DFT (LDA) run on Bi2OS2 (space group Ibam) finished: calculated band gap = 1.3 eV [measured: Bi2OS2 (tetragonal layered, CeOBiS2 type, P4/nmm): band gap 0.99 eV (powder, diffuse reflectance)]
MACE-MPA-0 (machine-learned potential) run on NiAl5 (space group C2/m) finished: lowest optical phonon at the zone centre (negative if imaginary) = 87.42 cm⁻¹
DFT (PBEsol) run on AgCuZnSiSe4 (space group I-4) finished: bulk modulus = 67 GPa
DFT (PBEsol) run on Hg2MnZnS2Se2 (space group P1), +3% biaxial strain in the (001) plane finished: highest zone-centre vibration of the computed cell = 271.6 cm⁻¹, largest spin moment on one atom = 4.120 μB, energy relative to the unstrained cell = 11.55 meV/atom, mean in-plane stress, positive in tension = 2.530 GPa